DFT results

formula; space group; case; theory; remark; maximum zone-center phonon frequency (no LO-TO splitting) [cm⁻¹]; lab value
SnSiO4; Cmmm; biaxial ε_∥ = -0.75%, (001) plane; DFT (PBE); without LO-TO splitting; 817; -
2H-GaP; -; -; BLYP+D3; without LO-TO splitting; 366; GaP (zinc blende, F-43m): highest zone-centre phonon 367 cm⁻¹ (Raman spectroscopy)
RuCo4Si10; C2/m; -; PET-OMat-S (machine-learned potential); without LO-TO splitting; 416; -
chalcopyrite AgAlTe2; -; biaxial ε_∥ = +1.5%, (001) plane; DFT (PBE); without LO-TO splitting; 298; -
CSi9; Imm2; -; GFN1-xTB (tight binding); without LO-TO splitting; 587; -
In2SbAs; P4mm; -; DFT (LDA); without LO-TO splitting; 167; -
CdZn3SeTe3; P3m1; at 1.5 gigapascals; Stillinger-Weber (force field); without LO-TO splitting; 307; -
chalcopyrite CuGaSe2; -; -; DFT (PBEsol); without LO-TO splitting; 243; highest zone-centre phonon 273 cm⁻¹ (chalcopyrite, single crystal, E mode, Raman)
TiNbSi2; Cmmm; biaxial ε_∥ = +1.2%, (001) plane; DFT (PBEsol); without LO-TO splitting; 381; -
YScGaN3; I4mm; -; PET-OMAD-S (machine-learned potential); without LO-TO splitting; 609; -
MnS; P6_3/mmc; -; SevenNet-0 (machine-learned potential); "not the ground state; without LO-TO splitting"; 227; MnS (rock salt, Fm-3m): highest zone-centre phonon 185 cm⁻¹ (infrared reflectance)
CdZnO2; P3m1; biaxial ε_∥ = -2.25%, (0001) plane; DFT (LDA); without LO-TO splitting; 583; -
LiInO2; I4_1/amd; (001)-plane biaxial strain: +2.4%, cell clamped out of plane; DFT (PBE); without LO-TO splitting; 472; -
PbSnGe2; P3m1; -; PET-OMat-S (machine-learned potential); without LO-TO splitting; 210; -
W2MoO9; Cmmm; -; PET-OMAD-S (machine-learned potential); without LO-TO splitting; 946; -
Na3PO4; I-42m; on the lattice of Na3VO4; DFT (r2SCAN); without LO-TO splitting; 972; -
RbYF4; R-3m; -; DFT (PBEsol); without LO-TO splitting; 452; -
ZrTe; P-6m2; +0.75% biaxial strain in the (0001) plane; MACE-MPA-0 (machine-learned potential); without LO-TO splitting; 183; -
Ga2AlPAs2; I-4m2; (100)-plane biaxial strain: -3.6%, cell clamped out of plane; DFT (PBEsol); without LO-TO splitting; 415; -
MoWO6; P4/mmm; (001)-plane biaxial strain: +1.5%, cell clamped out of plane; DFT (r2SCAN); without LO-TO splitting; 937; -
TaWMo2S8; Pmm2; -; GFN1-xTB (tight binding); without LO-TO splitting; 430; -
NbP; I4_1md; biaxial ε_∥ = -3%, (001) plane; revPBE; without LO-TO splitting; 393; unstrained NbP (I41md): highest zone-centre phonon 391 cm⁻¹ (single crystal, Raman at room temperature)
Y3Sc2InN6; P3m1; -; PET-MAD-S 1.6 (machine-learned potential); without LO-TO splitting; 605; -
Cs2HfCl6; Fm-3m; -; DFT (PBEsol); without LO-TO splitting; 330; -